Simulation summary

When Bi2CaSr2 (Cmc21) (+3% biaxial strain in the (001) plane) is calculated with r2SCAN (remark: doubtful: it relaxed to a cell whose proportions differ from the given one's by over 8%), the atomic volume is 39 Å³ per atom.
We ran MS-PBEl on B2 SbY and found that its atomic volume is 27 Å³ per atom. Experiment gives SbY (Fm-3m) a volume of 29.28 Å³/atom (diffraction).
When BeGeP4SnZn (Aem2) is calculated with PET-MAD-S 1.6 (machine-learned potential), the atomic volume is 20 Å³ per atom.
When layered perovskite O4RuSr2 (at 10 GPa) is calculated with AM05, the atomic volume is 13 Å³ per atom. Experimentally, O4RuSr2 (I4/mmm) at ambient pressure has a volume of 13.56 Å³/atom (diffraction).
We ran MACE-MPA-0 (machine-learned potential) on AgAuMg2S4 (Cmmm) and found that its atomic volume is 21 Å³ per atom.
We ran r2SCAN on N6TaTiZr4 (Amm2) and found that its atomic volume is 11 Å³ per atom.
When NbFe2Ni8 (C2/m) is calculated with PET-OMat-S (machine-learned potential), the atomic volume is 12 Å³ per atom.
We ran PBEsol on Ag4CoCu3 (P3m1) (-0.75% biaxial strain in the (10-10) plane) and found that its atomic volume is 14 Å³ per atom.
We ran PBEsol+D3(BJ) on Ga4P3Bi (I-42m) and found that its atomic volume is 22 Å³ per atom.
We ran HSE06 on zinc-blende GaN (F-43m) and found that its atomic volume is 11 Å³ per atom. In the lab, GaN (P63mc) shows a volume of 11.52 Å³/atom (diffraction).
When MnTe4Ti (C2/m) (at 4 GPa) is calculated with r²SCAN+rVV10, the atomic volume is 25 Å³ per atom.
We ran rev-vdW-DF2 on Al6SSe3Te2 (P3m1) and found that its atomic volume is 26 Å³ per atom.
We ran r2SCAN on CIn2NY6 (P4/mmm) and found that its atomic volume is 23 Å³ per atom.
When Ir2PtCu (P4/mmm) is calculated with r²SCAN+rVV10, the atomic volume is 14 Å³ per atom.
When BGaP2 (P3m1) is calculated with TM, the atomic volume is 15 Å³ per atom.
When andalusite (Al2O5Si) (at 16 GPa) is calculated with r2SCAN, the atomic volume is 10 Å³ per atom. As measured, Al2O5Si (Pnnm) at ambient pressure has a volume of 10.69 Å³/atom (diffraction).